Calculations on substitutional rhenium on the manganese site in CrMnPd6 (space group P4/mmm, no. 123) (1 in every 4 substituted) with r²SCAN yield a lattice constant a of 3.895 Å, a lattice constant c of 7.792 Å, a mean distance from the doped site to its 12 nearest neighbours of 2.716 Å and a change in volume per atom of -0.096 %.

Calculations on Si substituting for Ga (next to 4 Sb) in Ga3Al2As2Sb3 (space group I-4m2) (1 in 9) with r²SCAN yield a lattice constant a of 4.224 Å, a lattice constant c of 29.81 Å, a mean distance from the doped site to its 4 nearest neighbours of 2.618 Å and a change in volume per atom of 0.384 %.

Calculations on substitutional silicon on the phosphorus site (next to 2 Ga and 2 In) in In2GaAlP4 (space group Amm2, no. 38) (1 in every 24 substituted) with r²SCAN yield a lattice constant a of 4.011 Å, a lattice constant b of 8.000 Å, a lattice constant c of 11.47 Å, a mean distance from the doped site to its 4 nearest neighbours of 2.471 Å and a change in volume per atom of 0.338 %.

Calculations on Sc2SiS (space group R-3m, no. 166) with r²SCAN yield a lattice constant a of 3.747 Å, a lattice constant c of 18.95 Å, a density of 3.244 g/cm³, a mean distance to the nearest neighbour of 2.677 Å and a shortest distance between two atoms of 2.676 Å.

With r²SCAN, we obtain for P substituting for As in Hf6MnAs2 (space group P-62m) (1 in 6) a lattice constant a of 7.349 Å, a lattice constant c of 3.635 Å, a mean distance from the doped site to its 9 nearest neighbours of 2.816 Å and a change in volume per atom of -0.722 %.

With r²SCAN, we obtain for substitutional calcium on the lithium site in Li2BaAs2 (space group I4/mmm, no. 139) (1 in every 18 substituted) a lattice constant a of 4.561 Å, a lattice constant c of 10.85 Å, a mean distance from the doped site to its 4 nearest neighbours of 2.805 Å and a change in volume per atom of 2.343 %.

With r²SCAN, we obtain for substitutional oxygen on the phosphorus site in In3NP2 (space group I-4m2, no. 119) (1 in every 10 substituted) a lattice constant a of 3.920 Å, a lattice constant c of 16.66 Å, a mean distance from the doped site to its 4 nearest neighbours of 2.275 Å and a change in volume per atom of -2.698 %.

With r²SCAN, we obtain for Al3PAs2 (space group Imm2, no. 44) a lattice constant a of 3.965 Å, a lattice constant b of 11.89 Å, a lattice constant c of 5.606 Å, a density of 3.288 g/cm³, a mean distance to the nearest neighbour of 2.401 Å and a shortest distance between two atoms of 2.374 Å.

With r²SCAN, we obtain for substitutional carbon on the nitrogen site (site 2 of 3) in ScHf5N5 (space group P-1, no. 2) (1 in every 15 substituted) a lattice constant a of 4.530 Å, a lattice constant b of 5.540 Å, a lattice constant c of 6.394 Å, a mean distance from the doped site to its 6 nearest neighbours of 2.256 Å and a change in volume per atom of 0.573 %.

Calculations on substitutional nickel on the manganese site in MnFeSi2 (space group Fm-3m, no. 225) (1 in every 8 substituted) with r²SCAN yield a lattice constant a of 5.489 Å, a mean distance from the doped site to its 8 nearest neighbours of 2.435 Å and a change in volume per atom of 0.091 %.

With r²SCAN, we obtain for Cu substituting for Co (site 2 of 2) in Co3Se4O10Cl2 (space group C2/m) (1 in 6) a lattice constant a of 7.220 Å, a lattice constant b of 13.93 Å, a lattice constant c of 5.842 Å, a mean distance from the doped site to its 4 nearest neighbours of 2.073 Å and a change in volume per atom of -0.622 %.

With r²SCAN, we obtain for Sc3Se2 (space group Pnma, no. 62) a lattice constant a of 10.46 Å, a lattice constant b of 3.696 Å and a lattice constant c of 10.33 Å.

Calculations on HgZn3STe3 (space group P3m1, no. 156) with r²SCAN yield a lattice constant a of 4.269 Å and a lattice constant c of 14.12 Å.

With HSE, we obtain for substitutional silicon on the antimony site in CsKAgSb (space group P2_1/m, no. 11) (1 in every 8 substituted) a lattice constant a of 6.552 Å, a lattice constant b of 6.495 Å, a lattice constant c of 7.514 Å, a mean distance from the doped site to its 2 nearest neighbours of 2.500 Å and a change in volume per atom of -0.953 %.

With r²SCAN, we obtain for RaSrHfSnO6 (space group F-43m, no. 216) a lattice constant a of 8.283 Å.

With GGA-PBEsol, we obtain for a (10-10)-cut slab of Sc3Ir2In3 (thickness ≈ 13 Å, indices referred to the ordered cell) a lattice constant a of 3.259 Å, a lattice constant b of 7.396 Å, a mean distance to the nearest neighbour of 2.719 Å and a height between the outermost atoms of 11.46 Å.

Calculations on CaMo2Ge2C (space group P4/mmm, no. 123) with r²SCAN yield a lattice constant a of 4.194 Å and a lattice constant c of 5.661 Å.

Calculations on Se substituting for As (site 3 of 3) in In4Ga4As3Sb5 (space group Pmm2) (1 in 6) with r²SCAN yield a lattice constant a of 4.402 Å, a lattice constant b of 4.394 Å, a mean distance from the doped site to its 4 nearest neighbours of 2.706 Å and a change in volume per atom of 1.135 %.

With r²SCAN, we obtain for substitutional gallium on the silicon site (site 6 of 9) in Ge5Si9C2 (space group Cm, no. 8) (1 in every 27 substituted) a lattice constant a of 6.475 Å, a lattice constant b of 3.740 Å, a lattice constant c of 24.68 Å, a mean distance from the doped site to its 4 nearest neighbours of 2.347 Å and a change in volume per atom of 0.206 %.

Calculations on Mg2ZrPb (space group P4/mmm, no. 123) with r²SCAN yield a lattice constant a of 4.408 Å, a lattice constant c of 4.532 Å, a density of 6.543 g/cm³, a mean distance to the nearest neighbour of 3.117 Å and a mean distance from Zr to its 12 nearest neighbours of 3.147 Å.

Calculations on substitutional cobalt on the calcium site in titanite-type CaGe2O5 (space group C2/c, no. 15) (1 in every 4 substituted) with HSE yield a lattice constant a of 6.547 Å, a lattice constant b of 8.697 Å, a lattice constant c of 6.921 Å, a mean distance from the doped site to its 7 nearest neighbours of 2.313 Å and a change in volume per atom of -1.650 %.

When MgCN2 (R-3m) is measured, a = 3.273, c = 14.128 Å (powder X-ray diffraction). With HSE, we obtain for MgCN2 (space group R-3m, no. 166) a lattice constant a of 3.275 Å, a lattice constant c of 14.09 Å, a density of 2.448 g/cm³, a mean distance to the nearest neighbour of 1.465 Å and a shortest distance between two atoms of 1.219 Å.

Calculations on substitutional antimony on the bismuth site in La5Cu2Bi (space group I4/mcm, no. 140) (1 in every 4 substituted) with r²SCAN yield a lattice constant a of 8.410 Å, a lattice constant c of 13.51 Å, a mean distance from the doped site to its 10 nearest neighbours of 3.468 Å and a change in volume per atom of -0.523 %.

Calculations on substitutional carbon on the sulfur site (site 1 of 3) in AgCu2PS4 (space group Pmn2_1, no. 31) (1 in every 16 substituted) with r²SCAN yield a lattice constant a of 7.513 Å, a lattice constant b of 6.261 Å, a lattice constant c of 6.128 Å, a mean distance from the doped site to its 4 nearest neighbours of 1.938 Å and a change in volume per atom of -2.424 %.